Q: What does r²SCAN, of the electrons alone, at long wavelengths give for ordered Hf$_{0.5}$Zr$_{0.5}$O$_2$ [P$\bar{1}$]?
A: The linear birefringence is 0.090 and the refraction index is 2.168.

Task: estimate the r²SCAN+rVV10 result for As$_2$TeSe$_2$ [P2$_1$/c] (elements: metals).
Answer: formation energy of the most stable exchange antisite pair 1.06 eV

Task: estimate the optB86b-vdW result for orthorhombic WTe$_2$.
Answer: total magnetic moment per atom 0.0 μ_B/atom

Q: What does r2SCAN give for Zn2TiO4 [Imma]?
A: The B$_0$ is 177 GPa.
In the lab, Zn2TiO4 (alloy, Fd-3m) shows a bulk modulus of 162 GPa (synchrotron XRD in a diamond-anvil cell).